Calculations on the (010) facet of monoclinic SrCaCd4Sb4 in C2/m, No. 12 (7.0 Å thick) with r2SCAN yield an electron affinity of 3.49 eV.

As measured, Ta2O5 (phase not stated) has an electron affinity of 3.2 eV. With PW91, we obtain for the (100) facet of orthorhombic Ta2O5 in Cmmm, No. 65 (9.7 Å thick) an electron affinity of 4.20 eV.

With LDA, we obtain for a sheet of monoclinic In6Se5S in Cm, No. 8 (2 monolayers) an electron affinity of 4.75 eV.

Calculations on the (010) facet of monoclinic ordered Ga0.75Al0.25N in C2/m, No. 12 (4.5 Å thick) with PBE yield a mean nearest-neighbour distance of 2.043 Å, a slab thickness between the outermost nuclei of 2.984 Å and a closest atom–atom distance of 1.973 Å.

With r2SCAN, we obtain for Nb incorporated on the Zr sublattice (Nb_Zr) in monoclinic ZrSe2 in P21/c, No. 14 (doped with 12.5% niobium) a total magnetization of the cell of 1 μB and a maximum spin magnetic moment on a single atom of 0.650 μB.

Calculations on a neutral Ge vacancy defect (Vac_Ge) in rhombohedral Zn3GeO4 in R3m, No. 160 (32-atom simulation cell, with respect to the elemental phases) with LDA (remark: doubtful: it includes the strain energy of another functional's geometry) yield a ΔEf of 0.54 eV.

In experiments on MgSiN2 (wurtzite-type superstructure, orthorhombic, Pna21), the band gap is 5.6 eV (powder, X-ray absorption and emission spectroscopy). Calculations on trigonal MgSiN2 in P3m1, No. 156 with rSCAN yield a theoretical width of the largest electronic gap close to EF of 1.892 eV and a theoretical gap between the highest occupied and lowest unoccupied levels of 1.892 eV.

Calculations on a sheet of CdI2-type PtO2 (4 monolayers) with rev-vdW-DF2 yield a harmonic mean of the directional hole effective masses of 1.910 m_0.

Measurements on In2Te5 (phase not stated) find a formation enthalpy of -175.3 kJ/mol (298.15 K). Calculations on orthorhombic In2Te5 in Cmc21, No. 36 with PBEsol+D3 (remark: doubtful: it includes the strain energy of another functional's geometry) yield a heat of formation of -0.20 eV/atom.

With LDA, we obtain for the (001) facet of monoclinic Ti3CuAl2 in P2/m, No. 10 (20.4 Å thick) a mean density of states in a window of roughly ±0.2 eV centred on EF of 1.200 states/eV per atom and a maximum spin magnetic moment on a single atom of 0.000 μB.

With PBE+D3(BJ), we obtain for monoclinic SbGaSe2S in Pm, No. 6 an atomic volume of 24.4 A^3/atom.

Calculations on the (110) facet of tetragonal NbN in I41md, No. 109 (17.5 Å thick) with PBEsol yield an electron affinity of 2.71 eV.

With PBEsol, we obtain for the (11-20) facet of hexagonal AgCd in P-6m2, No. 187 (10.5 Å thick) a work function φ of 4.26 eV.

With r2SCAN, we obtain for RhCo4 in I4/m a theoretical band gap of 0.00 eV.

Calculations on In2Ga4Se3S3 in Cm with PBE+D3(BJ) yield a theoretical band gap of 0.86 eV.

Calculations on As substituting for Te (site 1 of 8) in MoW3Te8 in Pm (12.5% As) with PBE yield a mean density of states in a window of roughly ±0.4 eV centred on EF of 0.335 states/eV per atom.

Calculations on a sheet of rhombohedral TiSSe in R3m, No. 160 (1L) with LDA (remark: doubtful) yield a VBM depth below vacuum of 6.35 eV.

Experiment gives GdScO3 (Pnma) a volume of 12.47 Å³/atom (diffraction). With MACE-MPA-0 (machine-learned potential), we obtain for trigonal GdScO3 in P-3m1, No. 164 an atomic volume of 12.9 A^3/atom.

In the lab, FeTaO4 (P42/mnm) shows an ordered moment of 2.96 μB (for Fe, 77 K). With PBEsol, we obtain for monoclinic FeTaO4 in C2/m, No. 12 a maximum spin magnetic moment on a single atom of 4.017 μB.

Calculations on orthorhombic ordered ZnSe0.6Te0.4 in Imm2, No. 44 with PBEsol yield a heat of formation of -0.54 eV/atom.

With MACE-MPA-0+D3(BJ) (machine-learned potential), we obtain for Ga2Al4P2Sb3As in P1 an atomic volume of 24.4 A^3/atom.

Calculations on the (10-10) facet of trigonal TiAl in P-3m1, No. 164 (10.2 Å thick) with PBEsol yield a work function φ of 4.09 eV.

With SevenNet-0 (machine-learned potential), we obtain for a neutral O interstitial in Hf2S3Te in P3m1 (24-atom cell, from the pure elements) (remark: doubtful: it includes the strain energy of another functional's geometry) a ΔEf of -1.91 eV.

Calculations on the (100) facet of tetragonal InAgTe2 in P-421m, No. 113 (7.3 Å thick) with r2SCAN+D3(BJ) yield a VBM depth below vacuum of 5.34 eV.

With LDA, we obtain for monoclinic YLuTa2O8 in C2, No. 5 an atomic volume of 11.6 A^3/atom.

With PBE, we obtain for a neutral Al vacancy defect (Vac_Al) (10-fold site) in hexagonal BaFe2Al9 in P6/mmm, No. 191 (24-atom simulation cell, with respect to the elemental phases) (remark: doubtful: it includes the strain energy of another functional's geometry) a ΔEf of 2.01 eV.

With MACE-MPA-0 (machine-learned potential), we obtain for monoclinic Sn2Pb3Ge5 in C2, No. 5 a Voigt–Reuss–Hill shear modulus of 14.07 GPa, a Hill-averaged Young's modulus of 37.16 GPa and a frequency of the highest optical mode at Γ in the computed cell of 175.4 cm^-1.

Calculations on the (001) facet of tetragonal ordered Sc0.5Al0.5N in I41/amd, No. 141 (6.3 Å thick) with PBEsol yield a theoretical band gap of 1.43 eV.

Calculations on a neutral Hf vacancy in HfTaC2 in R-3m (28-atom cell) with PBEsol yield a mean density of states in a window of roughly ±0.4 eV centred on EF of 0.215 states/eV per atom.

With PBEsol, we obtain for Zr substituting for Nb in BiNbO4 in P2/c (1 in 4) (remark: doubtful: it includes the strain energy of another functional's geometry) a substitutional energy of -0.06 eV.

With PBE0@PBE, we obtain for the (10-11) facet of brizziite (NaSbO3) (13.5 Å thick) a VBM depth below vacuum of 8.10 eV.

With PBEsol, we obtain for monoclinic HfZr2TiO8 in Pm, No. 6 a unit-cell parameter a of 6.345 Å, a b-axis length of 3.945 Å, a unit-cell parameter c of 9.463 Å, a crystal density of 3.763 g/cm³, a mean nearest-neighbour distance of 1.933 Å and an angle between the a and c axes of the conventional cell of 90.06 degrees.